| Compound | Symmetry | System | Method | Remark | Result | lab value |
|---|---|---|---|---|---|---|
| PdAg2S | Cmcm | - | HSE | doubtful: it includes the strain energy of another functional's geometry | E_form -0.26 eV/atom | - |
| tetragonal Cs2NaNbOBr5 | #107 | - | r²SCAN | doubtful: the average over energy may be far from the value at the Fermi level itself, and can even change the other way | DOS within ~0.2 eV of EF 0.494 states/eV per atom | - |
| O3-NaScO2 | - | - | HSE | - | V/N 11.8 Å3/atom | volume = 11.77 Å³/atom (diffraction) |
| Ba6NiZn | P-31c | - | BEEF-vdW | - | DOS within ~0.4 eV of EF 1.238 states/eV per atom | - |
| tetragonal ordered Hf0.25Zr0.75O2 | #115 | - | r²SCAN | - | E_form -3.80 eV/atom | - |
| monoclinic Cu3AgGa2Al2Te8 | #5 | +1.6% biaxial strain in the (001) plane | SevenNet-l3i5 (machine-learned potential) | - | V/N 29.5 Å3/atom | - |
| trigonal Al3B3N4As2 | #156 | - | rev-vdW-DF2 | doubtful: the average over energy may be far from the value at the Fermi level itself, and can even change the other way | DOS within ~0.4 eV of EF 0.097 states/eV per atom | - |
| tetragonal WCoNi6 | #123 | - | r2SCAN-L | - | DOS within ~0.2 eV of EF 0.702 states/eV per atom; spin polarization around the Fermi energy -31.79 %; maximum site-projected spin moment 1.888 μ_B | - |
| monoclinic Hf2Ta3As4 | #8 | - | r²SCAN | - | V/N 19.8 Å3/atom | - |
| tetragonal niobium nitride | #109 | - | r²SCAN | - | K0 332 GPa | NbN (hexagonal epsilon-NbN, P63/mmc): bulk modulus = 373.3 GPa (ceramic, 300 K, ultrasonic interferometry) |
| Nb2RuCo3 | R-3m | +3% biaxial strain in the (0001) plane | MACE-MPA-0 (machine-learned potential) | - | V/N 13.8 Å3/atom | - |
| rhombohedral FeRh4Si2 | #166 | - | GGA-PBEsol | - | V/N 13.5 Å3/atom | - |
| hexagonal Hf6PtAl2 | #189 | +0.8% uniaxial strain along [1-100] | r²SCAN | - | V/N 20.1 Å3/atom | - |
| cubic CrCo2Sn | #225 | - | PBEsol+SOC | - | DOS within ~0.2 eV of EF 0.641 states/eV per atom; maximum site-projected spin moment 2.233 μ_B; maximum on-site orbital magnetic moment (absolute value) 0.029 μ_B | - |
| rhombohedral Sc4Ag2HgAl | #166 | - | GGA-PBEsol | - | elastic tensor component C33 164.3 GPa; elastic tensor component C44 29.90 GPa; polycrystalline Poisson's ratio ν (Hill average) 0.339; aggregate compressional wave velocity VP 4.485 km/s; polycrystalline shear wave velocity 2.213 km/s; θD from the mean sound velocity 273.7 K | - |
| orthorhombic ordered PbHgSe0.5Te1.5 | #25 | - | GGA-PBEsol | - | V/N 29.0 Å3/atom | - |
| 2H β-CuCNS | - | +3.38% shear strain between [0001] and [11-20] | r²SCAN | - | calculated min. direct gap 2.707 eV | CuCNS (rhombohedral beta-CuCNS, R3m): smallest direct gap = 3.84 eV (film, UV-vis absorption) |
| tetragonal ordered In0.4Al0.6As0.8P0.2 | #119 | - | HSE | - | calculated min. direct gap 1.784 eV | - |
| rhombohedral NbVRu3Sn2 | #160 | - | r²SCAN | doubtful: the gap is so narrow that the bands may be crossed or inverted | calculated bandgap 0.14 eV | - |
| tetragonal WCo4Al3 | #139 | - | SevenNet-l3i5 (machine-learned potential) | without LO-TO splitting | highest phonon wavenumber at q = 0 (without LO–TO splitting) 282 1/cm | - |
| tetragonal ordered In0.75Ga0.25As | #139 | at 0.5 GPa | GGA-PBEsol | - | V/N 21.6 Å3/atom | - |
| tetragonal KNa2VO4 | #121 | - | GGA-PBEsol | doubtful | hole effective mass (harmonic mean over directions) 3.525 m0 | - |
| monoclinic BaCaV2O7 | #5 | - | GGA-PBEsol | - | static k value 11.0 | - |
| orthorhombic ordered Cs2AuAs0.5P0.5 | #38 | -0.8% uniaxial strain along [100] | GGA-PBEsol | - | me* 0.37 m0 | - |